Simulation summary

At the PBE+D3(BJ) level, PdTeSe (P3m1) (-2% biaxial strain in the (11-20) plane) shows a cell length a of 3.873 angstrom, a length of lattice vector c of 14.28 angstrom, a mass density of 8.245 g/cm³, an average distance from each atom to its closest neighbor of 2.599 angstrom, a shortest center-to-vertex distance in the Te coordination polyhedron of 2.642 angstrom and a largest Te–ligand distance in the first coordination shell of 2.654 angstrom.
According to GGA-PBE, Ga2NP (P3m1) has a cell length a of 3.553 angstrom, a length of lattice vector c of 5.900 angstrom, a mass density of 4.747 g/cm³ and an average distance from each atom to its closest neighbor of 2.089 angstrom.
According to PBE+D3(BJ), TaS2 (R-3m) has a cell length a of 3.329 angstrom, a length of lattice vector c of 17.83 angstrom, a mass density of 7.136 g/cm³ and an average distance from each atom to its closest neighbor of 2.466 angstrom. In experiments on TaS2 (trigonal), the density is 7.16 g/cm³ (powder, x-ray diffraction).
At the GGA-PBE level, Zn3Ge2 (P4/mbm) (at 12 GPa) shows a cell length a of 6.519 angstrom, a length of lattice vector c of 3.707 angstrom, a mass density of 7.197 g/cm³, an average distance from each atom to its closest neighbor of 2.539 angstrom, a shortest center-to-vertex distance in the Zn coordination polyhedron of 2.531 angstrom and a largest Zn–ligand distance in the first coordination shell of 2.741 angstrom.
At the r²SCAN level, GaAl6PAs6 (Cm) shows a cell length a of 13.24 angstrom, a lattice constant b of 3.994 angstrom, a length of lattice vector c of 11.97 angstrom, a mass density of 3.755 g/cm³, an average distance from each atom to its closest neighbor of 2.433 angstrom and a conventional unit-cell parameter β of 95.75 °.
According to GGA-PBEsol, SrLaGaO4 (I4mm) (+2% uniaxial strain along [110]) has a cell length a of 3.874 angstrom, a length of lattice vector c of 12.40 angstrom, a mass density of 6.433 g/cm³, an average distance from each atom to its closest neighbor of 2.102 angstrom, a shortest center-to-vertex distance in the Sr coordination polyhedron of 2.398 angstrom and a largest Sr–ligand distance in the first coordination shell of 2.792 angstrom. Measurements on unstrained SrLaGaO4 (K2NiF4 type, I4/mmm) find a density of 6.388 g/cm³.
At the GGA-PBE level, Pb2SSe (P2_1/m) (+1.2% uniaxial strain along [001]) shows a cell length a of 10.56 angstrom, a lattice constant b of 4.306 angstrom, a length of lattice vector c of 10.71 angstrom, a mass density of 7.610 g/cm³, an average distance from each atom to its closest neighbor of 3.031 angstrom and a shortest center-to-vertex distance in the Pb coordination polyhedron of 2.998 angstrom.
At the PBE+D3(BJ) level, VSnS2Se2 (P3m1) shows a cell length a of 3.555 angstrom, a length of lattice vector c of 11.54 angstrom, a mass density of 5.150 g/cm³, an average distance from each atom to its closest neighbor of 2.521 angstrom, a shortest center-to-vertex distance in the Se coordination polyhedron of 2.560 angstrom and a largest Se–ligand distance in the first coordination shell of 2.652 angstrom.
At the GGA-PBEsol level, TaWTi6C8 (P2/m) shows a cell length a of 5.294 angstrom, a lattice constant b of 3.054 angstrom, a length of lattice vector c of 10.13 angstrom, a mass density of 7.701 g/cm³, an average distance from each atom to its closest neighbor of 2.153 angstrom and a conventional unit-cell parameter β of 100.0 °.
According to GGA-PBE, LiCuIn2Se4 (I-4) (-2.4% biaxial strain in the (001) plane) has a cell length a of 5.786 angstrom, a length of lattice vector c of 12.23 angstrom, a mass density of 4.996 g/cm³, an average distance from each atom to its closest neighbor of 2.495 angstrom, a shortest center-to-vertex distance in the Se coordination polyhedron of 2.432 angstrom and a largest Se–ligand distance in the first coordination shell of 2.637 angstrom.
At the GGA-PBEsol level, AgBSi (P6_3/mmc) shows a cell length a of 3.429 angstrom, a length of lattice vector c of 8.097 angstrom, a mass density of 5.912 g/cm³, an average distance from each atom to its closest neighbor of 2.264 angstrom, a shortest center-to-vertex distance in the Si coordination polyhedron of 1.980 angstrom and a largest Si–ligand distance in the first coordination shell of 1.980 angstrom.
According to PBE+D3(BJ), VPtS2Se2 (C2/m) (+2% uniaxial strain along [001]) has a cell length a of 11.93 angstrom, a lattice constant b of 3.452 angstrom, a length of lattice vector c of 6.249 angstrom, a mass density of 6.864 g/cm³, an average distance from each atom to its closest neighbor of 2.424 angstrom and a shortest center-to-vertex distance in the Pt coordination polyhedron of 2.391 angstrom.
At the GGA-PBEsol level, Li3Ag3Sn2 (Pmm2) (+1% biaxial strain in the (001) plane) shows a cell length a of 4.743 angstrom, a lattice constant b of 6.027 angstrom, a length of lattice vector c of 4.912 angstrom, a mass density of 6.882 g/cm³, an average distance from each atom to its closest neighbor of 2.830 angstrom and a shortest center-to-vertex distance in the Li coordination polyhedron of 2.803 angstrom.
According to GGA-PBE, Al2PAs (R3m) (-0.75% uniaxial strain along [11-20]) has a cell length a of 3.971 angstrom, a length of lattice vector c of 19.49 angstrom, a mass density of 3.007 g/cm³, an average distance from each atom to its closest neighbor of 2.407 angstrom, a shortest center-to-vertex distance in the P coordination polyhedron of 2.386 angstrom and a largest P–ligand distance in the first coordination shell of 2.414 angstrom.
At the GGA-PBEsol level, In5GaP6 (P-4m2) (+1% uniaxial strain along [001]) shows a cell length a of 4.085 angstrom, a length of lattice vector c of 17.59 angstrom, a mass density of 4.692 g/cm³, an average distance from each atom to its closest neighbor of 2.504 angstrom, a shortest center-to-vertex distance in the Ga coordination polyhedron of 2.410 angstrom and a largest Ga–ligand distance in the first coordination shell of 2.410 angstrom.
According to GGA-PBE, In2GaAlN4 (Pmm2) has a cell length a of 3.493 angstrom, a lattice constant b of 4.829 angstrom, a length of lattice vector c of 6.185 angstrom, a mass density of 6.085 g/cm³ and an average distance from each atom to its closest neighbor of 1.984 angstrom.
According to PBE+U, CoTiSbO6 (P4_2nm) has a cell length a of 4.653 angstrom and a length of lattice vector c of 9.180 angstrom.
At the GGA-PBE level, rock-salt ScN (Fm-3m) shows a cell length a of 4.511 angstrom, a mass density of 4.267 g/cm³ and an average distance from each atom to its closest neighbor of 2.255 angstrom. Experiment gives it a = 4.505 Å (NaCl type) and a density of 4.21 g/cm³ (B1).
At the GGA-PBEsol level, Cs6OCl4 (R-3c) (-0.8% uniaxial strain along [11-20]) shows a cell length a of 13.12 angstrom, a length of lattice vector c of 16.55 angstrom, a mass density of 3.876 g/cm³, an average distance from each atom to its closest neighbor of 3.047 angstrom, a shortest center-to-vertex distance in the O coordination polyhedron of 2.809 angstrom and a largest O–ligand distance in the first coordination shell of 2.817 angstrom. In the lab, unstrained Cs6OCl4 (R-3c) shows a = 13.247, c = 16.58 Å (diffraction).
At the GGA-PBEsol level, Mg3ZnO4 (Pm-3m) (at 5 GPa) shows a cell length a of 4.189 angstrom, a mass density of 4.571 g/cm³, an average distance from each atom to its closest neighbor of 2.094 angstrom, a shortest center-to-vertex distance in the O coordination polyhedron of 2.094 angstrom, a largest O–ligand distance in the first coordination shell of 2.094 angstrom and a volumetric change of -2.777 %.
At the GGA-PBEsol level, Ga3Al2BN6 (Cm) (at 6 GPa) shows a cell length a of 11.13 angstrom, a lattice constant b of 3.023 angstrom, a length of lattice vector c of 7.267 angstrom, a mass density of 5.041 g/cm³, an average distance from each atom to its closest neighbor of 1.782 angstrom and a shortest center-to-vertex distance in the B coordination polyhedron of 1.599 angstrom.
At the GGA-PBEsol level, a 2D slab of GeBi2Te4 shows a cell length a of 4.282 angstrom, an average distance from each atom to its closest neighbor of 3.000 angstrom, a distance between the outermost atomic planes of 10.93 angstrom, a shortest center-to-vertex distance in the Te coordination polyhedron of 2.965 angstrom and a largest Te–ligand distance in the first coordination shell of 3.234 angstrom.
At the GGA-PBEsol level, ThCr2Si2-type BaNi2As2 (at 4 GPa) shows a cell length a of 4.045 angstrom, a length of lattice vector c of 11.31 angstrom, a mass density of 7.263 g/cm³, an average distance from each atom to its closest neighbor of 2.519 angstrom, a shortest center-to-vertex distance in the Ba coordination polyhedron of 3.324 angstrom and a largest Ba–ligand distance in the first coordination shell of 3.476 angstrom. Experiment gives BaNi2As2 (I4/mmm) at ambient pressure a = 4.142 Å.
At the GGA-PBEsol level, PtFe (R-3m) (-1% biaxial strain in the (0001) plane) (remark: not the ground state) shows a cell length a of 2.657 angstrom, a length of lattice vector c of 25.86 angstrom, a mass density of 15.81 g/cm³, an average distance from each atom to its closest neighbor of 2.552 angstrom, a shortest center-to-vertex distance in the Pt coordination polyhedron of 2.602 angstrom and a largest Pt–ligand distance in the first coordination shell of 2.883 angstrom. As measured, unstrained PtFe (tetraferroplatinum, tetragonal, P4/mmm) has a density of 15.16 g/cm³.
According to GGA-PBE, SnWO5 (Pm) has a cell length a of 3.823 angstrom, a lattice constant b of 3.793 angstrom, a length of lattice vector c of 6.825 angstrom, a mass density of 6.488 g/cm³, an average distance from each atom to its closest neighbor of 1.900 angstrom and a conventional unit-cell parameter β of 98.46 °.
At the GGA-PBEsol level, Hf3ZrO8 (I-42m) shows a cell length a of 5.036 angstrom, a length of lattice vector c of 10.29 angstrom, a mass density of 9.610 g/cm³, an average distance from each atom to its closest neighbor of 2.059 angstrom, a shortest center-to-vertex distance in the O coordination polyhedron of 2.054 angstrom and a largest O–ligand distance in the first coordination shell of 2.582 angstrom.
At the GGA-PBEsol level, K2CuGaBr6 (Fm-3m) (at 3 GPa) shows a cell length a of 10.05 angstrom, a mass density of 4.520 g/cm³, an average distance from each atom to its closest neighbor of 2.715 angstrom and a Br-site bond length averaged over the 2 nearest neighbours of 2.513 angstrom.
At the GGA-PBEsol level, Mg4SiGe (P4/mmm) shows a cell length a of 4.489 angstrom, a length of lattice vector c of 6.328 angstrom, a mass density of 2.578 g/cm³ and an average distance from each atom to its closest neighbor of 2.744 angstrom.
At the GGA-PBEsol level, Ni8GeSi7 (Cm) shows a cell length a of 11.12 angstrom, a lattice constant b of 6.688 angstrom, a length of lattice vector c of 5.156 angstrom, a mass density of 6.398 g/cm³, an average distance from each atom to its closest neighbor of 2.272 angstrom and a conventional unit-cell parameter β of 90.05 °.
According to GGA-PBEsol, Ge3Si3N8 (Pm) (-1% uniaxial strain along [001]) has a cell length a of 7.863 angstrom, a lattice constant b of 3.010 angstrom, a length of lattice vector c of 7.779 angstrom, a mass density of 4.279 g/cm³, an average distance from each atom to its closest neighbor of 1.767 angstrom and a shortest center-to-vertex distance in the Ge coordination polyhedron of 1.817 angstrom.
According to GGA-PBE, HoNiGa4 (Cmcm) has a cell length a of 4.100 angstrom, a lattice constant b of 15.24 angstrom and a length of lattice vector c of 6.583 angstrom. Experimentally, HoNiGa4 (Cmcm) has a = 4.053, b = 15.16, c = 6.545 Å (diffraction, on the paper's own axes).
According to GGA-PBEsol, GeSn5 (P3m1) (-4.5% uniaxial strain along [0001]) has a cell length a of 4.578 angstrom, a length of lattice vector c of 10.61 angstrom, a mass density of 5.745 g/cm³, an average distance from each atom to its closest neighbor of 2.716 angstrom, a shortest center-to-vertex distance in the Ge coordination polyhedron of 2.615 angstrom and a largest Ge–ligand distance in the first coordination shell of 2.726 angstrom.